Computed values

Formula, Space group, System, Theory, Remark, Result, lab value
Hf2 La2 O5 Se2, I4/mmm, (001)-plane biaxial strain: +1.5%, r²SCAN, -, lattice constant a 4.111 Å; lattice constant c 24.36 Å; density 7.039 g/cm³; mean distance to the nearest neighbour 2.315 Å; shortest distance from Hf to its first shell of neighbours 1.923 Å; longest distance from Hf to its first shell of neighbours 2.107 Å, -
Al1 Cd5 Ir6, Immm, -, PET-OMat-S (machine-learned potential), -, bulk modulus 160 GPa, -
Nb1 O8 Ti2 V1, P2/m, -, AM05, -, density of states within about 0.4 eV of the Fermi level 0.368 states/eV per atom; spin polarisation near the Fermi level 67.80 %; largest spin moment on one atom 1.465 μB, -
Ag2 In1 O4, I4_1/a, -, GGA-PBEsol, -, volume 11.9 Å³ per atom, -
naphthalene (C10H8), -, -, r²SCAN+D3(BJ), doubtful: two programs disagree under rVV10, lattice constant c 7.978 Å, "c = 8.08 Å (5 K, diffraction, on the paper's own axes)"
Ag1 Al3 Cu3, R3m, -, r²SCAN, -, volume 14.0 Å³ per atom, -
FeAlSn, I4mm, +2.25% biaxial strain in the (001) plane, WC, -, density of states within about 0.2 eV of the Fermi level 0.200 states/eV per atom; mean Fermi velocity 5.739 10⁵ m/s; spin polarisation near the Fermi level 91.64 %; largest spin moment on one atom 1.204 μB, -
LiTiPtGa, F-43m, -, TPSS, -, onset of strong absorption (10 per μm) 1.554 eV; reflectance at 589 nm 66.52 %; refractive index at 589 nm 4.039; extinction coefficient at 589 nm 4.782; refractive index at 193 nm 0.983; extinction coefficient at 193 nm 2.358, -
Al1 Co1 Sn1, I4mm, -, RPA@PBEsol, doubtful: it includes the strain energy of another functional's geometry, formation energy 0.04 eV per atom, -
Nb2 S1 Se1 Te2, P3m1, "P3m1-type order, 4% pairs of dissimilar atoms", MACE-MPA-0 (machine-learned potential), doubtful: it includes the strain energy of another functional's geometry, formation energy -0.68 eV per atom, -
Cd1 Hg1 S1 Se1, R3m, -, HSE06, -, computed band gap 0.65 eV, -
B4 Ti3 V1, Cm, -, r²SCAN, -, density of states within about 0.2 eV of the Fermi level 0.452 states/eV per atom, -
LiGe2P3, Cc, -, PBEsol+D3(BJ), -, hole mass (harmonic mean over directions) 0.247 m_e, -
Sr2SnTe3, P-3m1, -, HSE06, -, electron effective mass 0.24 electron masses, -
Cs2 I6 Li1 V1, P-3m1, -, GGA-PBEsol, -, volume 37.5 Å³ per atom, -
Cu5 Pt1 Ta1 Ti1, Pmm2, -, r²SCAN, -, bulk modulus 171 GPa, -
monoclinic benzene (C6H6), -, "ε_biax = +3% in the (001) plane, all other strains zero", r²SCAN+D3(BJ), -, computed band gap 4.60 eV, -
Bi2 Ge2 Se7, C2/m, -, LDA, doubtful: it relaxed to a cell whose proportions differ from the given one's by over 8%, density of states within about 0.4 eV of the Fermi level 0.447 states/eV per atom, -
NaHTe, P21/m, -, LDA, -, formation energy -0.41 eV per atom, -
Ag2 Y1 Zn1, C2/c, -, GGA-PBEsol, -, mean distance from the Y site to its 12 nearest neighbours 3.080 Å, -
Te1 Ti1, I4_1md, -, r²SCAN, -, density 6.856 g/cm³; mean distance to the nearest neighbour 2.794 Å; lattice constant a 3.655 Å; lattice constant c 12.73 Å; mean distance from the Ti site to its 6 nearest neighbours 2.796 Å, -
Mo1 Nb1 W5, Fmm2, -, PET-MAD-S 1.6 (machine-learned potential), -, shear modulus (Hill average) 107.2 GPa; Young's modulus (Hill average) 274.5 GPa; Poisson's ratio (Hill average) 0.280; longitudinal speed of sound in a polycrystal 4.653 km/s; transverse speed of sound in a polycrystal 2.571 km/s; elastic Debye temperature 337.0 K, -
C6H8N10O10, P-1, (001)-plane biaxial strain: -0.5%, HSE06+D3, -, computed band gap 3.55 eV, -
O6 Sn1 Ta2, C2/c, (010)-plane biaxial strain: -4.5%, HSE06, -, computed band gap 2.77 eV, -